| crystal | symmetry | functional | remark | bulk modulus K [GPa] | expt. |
|---|---|---|---|---|---|
| Sr7CaMg2Zn6 | Fmm2 | MACE-MPA-0 (machine-learned potential) | - | 25 | - |
| ordered BaSe0.8Te0.2 | Immm, orthorhombic | PBEsol | - | 38 | - |
| scheelite-type yttrium orthovanadate | - | PBEsol | - | 154 | bulk modulus = 138 GPa (powder, high-pressure XRD) |
| Cs4Ca4AsPSb2 | I4mm, tetragonal | PET-OMat-S (machine-learned potential) | - | 17 | - |
| VNiGa | P63/mmc | MACE-MPA-0 (machine-learned potential) | - | 149 | - |
| KLi2LuSb2 | C2/m, monoclinic | PBEsol | - | 28 | - |
| V2AgO6 | P-1, triclinic | SevenNet-0 (machine-learned potential) | - | 26 | - |
| Ag6NiRh2Au3 | Cmmm, orthorhombic | PBEsol | - | 159 | - |
| ZrRhSb | F-43m, cubic | GAM | - | 125 | - |
| AuF2 | Cmce | rVV10 | - | 44 | - |
| YNi2Cu | R-3m, rhombohedral | PET-OMat-S (machine-learned potential) | - | 96 | - |
| MgTl2SiTeSe3 | Cm, monoclinic | r2SCAN | - | 23 | - |
| Hf7C2N5 | I4/mmm, tetragonal | PET-OMat-S (machine-learned potential) | - | 251 | - |
| Bi2YInO6 | Pc | MACE-MPA-0 (machine-learned potential) | - | 76 | - |
| Hf4MoPd3 | P4/mmm, tetragonal | PET-OMAD-S (machine-learned potential) | - | 149 | - |
| TaAu5 | C2/m, monoclinic | PBEsol | - | 178 | - |
| ScCuSeS | Cm | MACE-MPA-0 (machine-learned potential) | - | 73 | - |
| BaMn2Al9 | P6/mmm, hexagonal | HSE06 | doubtful | 65 | - |
| Sr4ZnCdGe4O2S12 | P-4, tetragonal | SevenNet-0 (machine-learned potential) | - | 39 | - |
| MoReSe4 | Pmmn | rVV10 | - | 47 | - |
| Bi4SeS2Te3 | Pm | PET-MAD-S 1.6+D3(BJ) (machine-learned potential) | - | 31 | - |
| Ag5Cu | Cm | PET-MAD-S 1.6 (machine-learned potential) | - | 90 | - |
| Fe6PdNi5 | Cmmm, orthorhombic | EAM (force field) | - | 139 | - |
| In4GaAs3Sb2 | R3m, rhombohedral | PBEsol | - | 50 | - |
| Ga5NP4 | I-4 | GFN1-xTB (tight binding) | - | 71 | - |
| K4InBr5 | I4/m, tetragonal | PET-OMAD-S (machine-learned potential) | - | 16 | - |
| Sr2AuP | R3m, rhombohedral | PBEsol | doubtful: it relaxed to a cell whose proportions differ from the given one's by over 8% | 34 | - |
| YSc2Ni3 | P4/mmm | PBEsol | - | 109 | - |
| Hg4SSe3 | Amm2 | r2SCAN | - | 52 | - |
| NaAgTeI6 | R3, rhombohedral | r2SCAN+D3(BJ) | - | 14 | - |
| cesium silver bismuth chloride | I4/m, tetragonal | PET-OMAD-S (machine-learned potential) | - | 28 | - |
| K2MnI6 | Fm-3m | PET-OMat-S (machine-learned potential) | - | 10 | - |